First-principles data

beta-Sn₃N₄ in #176
functional: GGA-PBE
V/N: 17.4 Å^3/atom

AlB₅N₆ in #155, +1% biaxial strain in the (0001) plane
functional: PBE+D3(BJ)
directionally averaged hole effective mass (harmonic mean): 1.019 m_e
E_strain: 5.700 meV atom⁻¹
mean in-plane normal stress in the tension-positive convention: 9.489 GPa

BiSbTe₃, two-dimensional structure
functional: GGA-PBE
CBM depth below vacuum: 4.44 eV

Ni₃Bi₄ in #12, +3% biaxial strain in the (001) plane, other dimensions held
functional: GGA-PBE
density of states within about 0.2 eV of the Fermi energy: 0.536 states/eV per atom
E_strain: 18.50 meV atom⁻¹
mean in-plane normal stress in the tension-positive convention: 4.295 GPa

Ru₃Co in #187
functional: SCAN
net magnetic moment μ: 0.38 μB/atom

Mg₄SiGe₃N₈ in #1
functional: GGA-PBE
V/N: 12.4 Å^3/atom

PbSi₄CGe₄ in #44, +2% biaxial strain in the (001) plane
functional: r²SCAN
V/N: 21.0 Å^3/atom

ScInS₃, two-dimensional structure, on the lattice of ScInSe3
functional: MACE-MPA-0 (machine-learned potential)
remark: without LO-TO splitting
ω_max(Γ): 395 1/cm

HgZnSSe in #123
functional: GGA-PBEsol
V/N: 19.6 Å^3/atom

Ni₃Cu₃Sn₂ in #25
functional: GGA-PBE
a-axis length: 4.308 Å
b lattice parameter: 5.429 Å
unit-cell edge length c: 4.680 Å
volumetric mass density: 9.164 g/cm³
mean nearest-neighbor separation: 2.613 Å
shortest Cu–neighbor distance in the first coordination shell: 2.552 Å

SnNiTe₂ in #166
functional: GGA-PBE
remark: doubtful: it includes the strain energy of another functional's geometry
formation energy from the elements: -0.10 eV atom⁻¹

Ga2SeS in P63mc, +2% uniaxial strain along [1-100], other dimensions held
functional: PBEsol+D3
directionally averaged hole effective mass (harmonic mean): 0.273 m_e
E_strain: 2.590 meV atom⁻¹
uniaxial stress σ (positive in tension): 2.037 GPa

CsLiNb2O6 in R3
functional: WC
remark: doubtful: it includes the strain energy of another functional's geometry
formation energy from the elements: -2.59 eV atom⁻¹

Zr₇P₄O₈ in #2, +1.5% uniaxial strain along [010], other dimensions held
functional: HSE06@PBE
calculated Eg (direct): 1.661 eV

lautite (CuAsS), -1% biaxial strain in the (010) plane
functional: r²SCAN
density of states within about 0.4 eV of the Fermi energy: 0.084 states/eV per atom
E_strain: 1.999 meV atom⁻¹
mean in-plane normal stress in the tension-positive convention: -1.486 GPa

ZnS in P3121
functional: GGA-PBEsol
calculated bandgap: 0.00 eV
measured: ZnS (β (cubic)): band gap 3.6 eV (direct)

tetragonal SrRuO₃ in #140, -0.75% biaxial strain in the (001) plane
functional: PET-OMat-S (machine-learned potential)
V/N: 12.3 Å^3/atom
measured: unstrained SrRuO3 (Pnma): volume 12.08 Å³/atom (diffraction)

MnFePtNi₅ in #123, -1.5% biaxial strain in the (100) plane, other dimensions held
functional: GGA-PBEsol
density of states within about 0.2 eV of the Fermi energy: 0.846 states/eV per atom
DOS spin polarization near EF: -21.66 %
largest local spin magnetic moment μ_spin: 3.094 Bohr magnetons
mean in-plane normal stress in the tension-positive convention: -7.774 GPa

ordered Hf₀.₅Ti₀.₅O₂ in #115, on the lattice of HfZrO4
functional: HSEsol
calculated bandgap: 3.40 eV
measured: Hf0.5Ti0.5O2 (orthorhombic, Pbcn): optical gap 3.42 eV (film, annealed, indirect allowed transition, XPS Hf:Ti 0.38:0.62, optical absorption)

Ta₂CSi in #166
functional: GGA-PBE
remark: doubtful: it includes the strain energy of another functional's geometry
formation energy from the elements: -0.43 eV atom⁻¹

Hg8S7Se in P3m1
functional: MACE-MPA-0 (machine-learned potential)
G_Hill: 14.42 GPa
Hill Young's modulus EH: 39.20 GPa
C11: 66.46 GPa
C12: 39.49 GPa
C13: 31.85 GPa
C33: 79.78 GPa

CoSn₂ in #140
functional: GGA-PBEsol
a-axis length: 6.278 Å
unit-cell edge length c: 5.399 Å
volumetric mass density: 9.249 g/cm³
mean nearest-neighbor separation: 2.701 Å
shortest Co–neighbor distance in the first coordination shell: 2.700 Å
longest Co bond length in the first coordination shell: 2.702 Å
measured: a = 6.362 Å (295 K, X-ray diffraction)

Sr₃VSn₂O₉ in #15
functional: PBE+U
largest local spin magnetic moment μ_spin: 1.000 Bohr magnetons

ScPb₂NbO₆ in #38, -2% biaxial strain in the (100) plane
functional: GGA-PBE
a-axis length: 8.223 Å
b lattice parameter: 5.772 Å
unit-cell edge length c: 5.903 Å
volumetric mass density: 7.684 g/cm³
mean nearest-neighbor separation: 2.044 Å
shortest Pb–neighbor distance in the first coordination shell: 2.421 Å